Computed values

Calculations on rhombohedral In₆Au₂CuPd₃ [R-3, no. 148] with PBEsol yield a compression modulus of 98 GPa.
In the lab, unstrained ZnMoO4 (P-1) shows a density of 4.34 g/cm³. Calculations on monoclinic ZnMoO₄ (zinc molybdenum oxide) [P2₁/c, no. 14] (under biaxial strain of -0.5% in the (001) plane) with r²SCAN (remark: doubtful: the cell may not be fully relaxed) yield a unit cell dimension c of 11.87 Å, a D_calc of 2.391 g/cm^3 and a strain along the (001) plane normal of 0.818 %.
With PBEsol, we obtain for tetragonal AlIn₂NAs₂ [I-4m2, no. 119] (remark: without LO-TO splitting) a top zone-centre optical mode of 418 1/cm.
Calculations on hexagonal Ga₂Y [P6/mmm, no. 191] with PET-OMAD-S (machine-learned potential) yield a highest zone-center phonon frequency of the computed cell of 275.3 1/cm.
As measured, FePt (P4/mmm) has a volume of 13.80 Å³/atom (diffraction). With r²SCAN, we obtain for L10 iron platinum an atomic volume of 13.9 Å3/atom.
With LDA (VWN), we obtain for hexagonal GaAgSc [P-6m2, no. 187] a density of states within about 0.2 eV of the Fermi energy of 0.748 states/eV per atom and an average Fermi velocity of 4.228 10⁵ m/s.
Calculations on trigonal Ca₂H₃Br [P-3m1, no. 164] with PET-OMat-S (machine-learned potential) (remark: without LO-TO splitting) yield a top zone-centre optical mode of 1041 1/cm.
With PBEsol, we obtain for TaWB [Cmcm] an atomic volume of 12.7 Å3/atom.
As measured, LiInS2 (orthorhombic, Pna21) has a band gap of 3.57 eV. With r²SCAN, we obtain for tetragonal LiInS₂ (lithium indium disulfide) [I4₁/amd, no. 141] a calculated Eg of 1.38 eV.
Calculations on rhombohedral RhRbCs₂F₆ [R-3, no. 148] (sheared by +1.5% between the [11-20] and [0001] axes) with PET-MAD-S 1.6 (machine-learned potential) (remark: doubtful) yield an energy difference ΔE with respect to the unstrained lattice of 0.342 meV/atom and a τ of 0.385 GPa.
Calculations on cubic TlLi₃ [Fm-3m, no. 225] (+1% biaxial strain parallel to (111), zero out-of-plane strain) with HISS yield a wavenumber of the lowest-lying optical phonon at the Brillouin zone centre (negative if imaginary) of 177.3 1/cm.
With Stillinger-Weber (force field), we obtain for orthorhombic ZnCd₃Te₃S [Pmm2, no. 25] a GH of 23.82 GPa, an E_Hill of 62.02 GPa, a highest zone-center phonon frequency of the computed cell of 390.1 1/cm, an energy relative to the composition-weighted average of Cd₃ZnS₄ and Cd₃ZnTe₄ in their Pmm2 forms of 35.21 meV/atom, a Hill-averaged Poisson ratio of 0.302 and an aggregate compressional wave velocity VP of 3.850 km/s.
Calculations on trigonal AlGa₅P₃As₃ [P3m1, no. 156] with PBEsol yield an E_form of -0.38 eV atom⁻¹.
Calculations on Zn3HgS3Te [Pmm2] with r²SCAN+SOC yield an atomic volume of 23.0 Å3/atom.
With r²SCAN, we obtain for tetragonal Ir₂BaAs₂ [I4/mmm, no. 139] an atomic volume of 21.5 Å3/atom.
Calculations on InAlAsSb [P2221] with GAM (remark: without LO-TO splitting) yield a top zone-centre optical mode of 307 1/cm.